DFT results

BEEF-vdW gives tetragonal MgCaSb (I4/mmm, no. 139) a density of states within about 0.2 eV of the Fermi level of 0.232 states/eV per atom.
HISS predicts that cubic MgMo3 (Pm-3n, no. 223) has a volume of 15 Å³/atom.
PET-OMat-S (machine-learned potential) gives tetragonal Ag2RhSrF8 (I-4m2, no. 119) (under 2 GPa) a volume of 14 Å³/atom.
r2SCAN gives SrCd2As2 (P-3m1) a volume of 26 Å³/atom.
PBEsol gives YI3O9 (P21/c) a density of 5.456 g/cm³, a mean distance to the nearest neighbour of 1.878 Å, a lattice constant a of 8.636 Å, a lattice constant b of 5.860 Å, a lattice constant c of 16.25 Å and a β of the conventional cell of 114.7 °. In the lab, it shows a = 8.685, b = 5.964 Å (P21/n cell, on the paper's own axes). In the lab, YI3O9 (phase not stated) shows a density of 5.26 g/cm³ (calculated X-ray density).
r2SCAN gives rhombohedral ZrVCN (R3m, no. 160) (+1% uniaxial strain parallel to [0001]) a volume of 11 Å³/atom.
PBEsol gives trigonal In4Co6BiAu (P3m1, no. 156) an energy of formation of 0.2 eV/atom.
LDA predicts that BaRh2O6 (P-31m) (remark: doubtful: the result may owe much to the strain of another method's geometry) has a density of states within about 0.2 eV of the Fermi level of 0.649 states/eV per atom.
HISS gives Ti2ZnGa3 (Cmmm) (remark: without LO-TO splitting) a top optical phonon of 324 cm-1.
revPBE0 predicts that rhombohedral Bi4Ir4TeS3 (R3, no. 146) has a computed smallest direct gap of 2.227 eV and a median energy of the optical transitions of 4.274 eV.
PBEsol gives monoclinic Ir2Co3Si5 (C2/m, no. 12) (-0.8% uniaxial strain parallel to [100]) a volume of 12 Å³/atom.
HSE06+D3(BJ) gives rhombohedral C4Cl3CoO4Ge (R3, no. 146) (under 1 GPa) a computed band gap of 4.6 eV.
HSE06 predicts that cubic Rh4Zr4Sb3As (P-43m, no. 215) has an energy of formation of -1.3 eV/atom.
r2SCAN gives monoclinic NiNb2As (P21/m, no. 11) a computed band gap of 0.0 eV.
r2SCAN gives trigonal CsGeSbI6 (P-31m, no. 162) a hole mass (harmonic mean over directions) of 1.311 m_e and an energy relative to the P312 order of 57.39 meV/atom.
HSE06 predicts that rhombohedral FeLiC2O6 (R-3, no. 148) (remark: not the ground state) has a hole mass (harmonic mean over directions) of 2.304 m_e and a largest spin moment on one atom of 4.231 μB.
r2SCAN predicts that tetragonal ZnCu2Sr2O2S2 (I4/mmm, no. 139) has an energy of formation of -1.7 eV/atom.
r2SCAN predicts that tetragonal HgLiNaTe2 (I-4m2, no. 119) (remark: doubtful) has a hole mass (harmonic mean over directions) of 0.553 m_e.
LDA predicts that monoclinic PbCu2SeS2 (Cc, no. 9) has a volume of 21 Å³/atom.
MACE-MPA-0 (machine-learned potential) gives triclinic InCuMg2Se4 (P1, no. 1) (P1 configuration, 54% heteroatomic pairs) a bulk modulus of 44 GPa.
r2SCAN predicts that tetragonal AgCo6Ni (P4/mmm, no. 123) (under 6 GPa) has a lattice constant a of 3.571 Å, a lattice constant c of 7.083 Å, a density of 9.562 g/cm³, a mean distance to the nearest neighbour of 2.462 Å, a shortest distance from Ag to its first shell of neighbours of 2.525 Å and a longest distance from Ag to its first shell of neighbours of 2.591 Å.
PBEsol predicts that rhombohedral GaAlAu2O4 (R-3m, no. 166) (remark: without LO-TO splitting) has a top optical phonon of 715 cm-1.
PET-OMat-S (machine-learned potential) gives tetragonal Al2InVCa2S8 (P-42m, no. 111) a bulk modulus of 36 GPa.
PET-OMAD-S (machine-learned potential) gives Lu2Sc3GaN6 (Pm) a bulk modulus of 194 GPa.
HSE06 predicts that rhombohedral Ti2S3 (R-3, no. 148) has a computed band gap of 0.0 eV.
PBEsol gives CuCd2GaSe4 (Pmn21) an onset of strong absorption (10 per μm) of 1.901 eV, a reflectance at 589 nm of 30.67 %, a refractive index at 589 nm of 3.300, a refractive index at 193 nm of 1.885 and an extinction coefficient at 193 nm of 2.057.
PET-OMat-S (machine-learned potential) predicts that trigonal ThLi2N2 (P-3m1, no. 164) has a volume of 13 Å³/atom. Measurements on ThLi2N2 (P-3) find a volume of 13.11 Å³/atom (diffraction).
LDA gives N (P63/mmc) (at 0.5 GPa) a mean electron mass of 1.42 m_e.
WC gives cubic InBr (Pm-3m, no. 221) a mean electron mass of 0.16 m_e.
optB86b-vdW predicts that trigonal In2Pd2AgNi (P3m1, no. 156) (biaxially strained by +1% in the (11-20) plane) has a computed band gap of 0.0 eV.
TM gives hexagonal PtPdGe (P63mc, no. 186) (biaxially strained by +1.2% in the (0001) plane) a density of states within about 0.2 eV of the Fermi level of 0.350 states/eV per atom.
PBEsol predicts that Ti2WAl2 (C2/m) has a density of states within about 0.2 eV of the Fermi level of 0.697 states/eV per atom, a shear modulus (Hill average) of 72.53 GPa, a Young's modulus (Hill average) of 186.4 GPa, a Poisson's ratio (Hill average) of 0.285, a longitudinal speed of sound in a polycrystal of 5.840 km/s and a transverse speed of sound in a polycrystal of 3.204 km/s.